- AgSn in P3̄m1: PET-OMAD-S (machine-learned potential) (remark: without LO-TO splitting) highest Γ-point phonon frequency 151 cm^-1
- InB₂N₃ in P3m1: HSE06@PBE computed smallest direct gap 1.641 eV
- cubic CdTe, uniaxial strain ε = +1.5% along [001]: PBEsol bulk modulus 41 GPa [lab value: unstrained CdTe (zincblende, F-43m): bulk modulus 42.4 GPa]
- Sc₃PtAu₂ in P3̄m1: PBEsol density 10.91 g cm⁻³, average nearest-neighbor distance 2.863 Å, lattice parameter along the a axis 4.697 Å, c-axis lattice parameter 5.767 Å, avg. distance from Au to its 8 NNs 2.886 Å, avg. distance from Pt to its 8 NNs 2.866 Å
- AlB2-type HfB2 in P6/mmm, at 7.5 GPa: r2SCAN ρλ along the c-axis 22.95 10⁻¹⁶ Ω m²
- rock-salt RbCl in Fm-3m, at 2 GPa: PBE+D3(BJ) volume 33.1 Å3/atom [lab value: RbCl (Fm-3m) at ambient pressure: volume 35.60 Å³/atom (diffraction)]
- ordered Hf₀.₅Ti₀.₅Si₂ in F222: r2SCAN bulk modulus 143 GPa
- rock-salt BaS, at p = 0.5 GPa: LDA bulk modulus 53 GPa [lab value: BaS (Fm-3m): bulk modulus 55.1 GPa (high-pressure X-ray diffraction)]
- B11 ZrAg in P4/nmm, at p = 9 GPa: optB88-vdW volume 18.8 Å3/atom [lab value: ZrAg (P4/nmm) at ambient pressure: volume 19.85 Å³/atom (diffraction)]
- rock-salt SrTe in Fm-3m: PBEsol modulus of rigidity (Hill average) 21.77 GPa, E_Hill 54.27 GPa, C11 86.19 GPa, C12 10.37 GPa, C44 14.76 GPa
- L10 TiAl, at p = 15 GPa: PBEsol volume 14.2 Å3/atom
- Nb in Im-3m, at 8 GPa: EAM (force field) volume 17.3 Å3/atom [lab value: Nb (Im-3m) at ambient pressure: volume 18.07 Å³/atom (diffraction)]
- zinc-blende ZnO, uniaxial strain ε = +1% along [001]: PBEsol density 5.729 g cm⁻³, average nearest-neighbor distance 1.971 Å, minimum distance from Zn to its nearest neighbors 1.971 Å, distance from zinc to the furthest atom in its first coordination sphere 1.971 Å, mean ε_trans -0.437 % [lab value: unstrained ZnO (phase not stated): density 5606 kg/m³, or 5.606 g/cm³ (hexagonal)]
- Sc4SbP3 in Pm-3m: PET-OMAD-S (machine-learned potential) volume 19.8 Å3/atom
- CdPb₃ in Pm3̄m: WC (remark: doubtful) density of electronic states g(E) within roughly 0.4 eV on either side of the Fermi level 0.508 states/eV per atom
- layered LiCoO2 in R-3m, at 1.5 GPa: PET-MAD-S 1.6 (machine-learned potential) volume 7.9 Å3/atom [lab value: LiCoO2 (R-3m) at ambient pressure: volume 8.06 Å³/atom (diffraction)]
- MgSiO₃ ilmenite, at p = 3 GPa: rigid-ion Morse (force field) volume 9.1 Å3/atom [lab value: MgSiO3 (R-3) at ambient pressure: volume 8.75 Å³/atom (diffraction)]
- TiNbN₂ in P3̄m1: PBEsol volume 9.9 Å3/atom
- cubic SrCl₂, +2% biaxial strain parallel to (001): LDA lowest optical-branch frequency at the BZ center (negative for an imaginary mode) 149.6 cm^-1
- defect chalcopyrite CdGa2S4 in I-4, at 6 GPa: LDA volume 19.2 Å3/atom [lab value: CdGa2S4 (I-4) at ambient pressure: volume 22.37 Å³/atom (diffraction)]
- stishovite (SiO₂) in P4₂/mnm: PET-MAD-S 1.6+D3(BJ) (machine-learned potential) volume 7.7 Å3/atom [lab value: volume 7.77 Å³/atom (diffraction)]
- ordered InP₀.₇₅As₀.₂₅ in R3m: PBEsol volume 26.1 Å3/atom
- B1 NbC, +1.6% biaxial strain parallel to (111): AM05 volume 11.3 Å3/atom [lab value: unstrained NbC (Fm-3m): volume 11.16 Å³/atom (diffraction)]
- diamond (C), uniaxial strain ε = -0.8% along [001]: RPBE volume 5.7 Å3/atom [lab value: unstrained C (Fd-3m): volume 5.67 Å³/atom (diffraction)]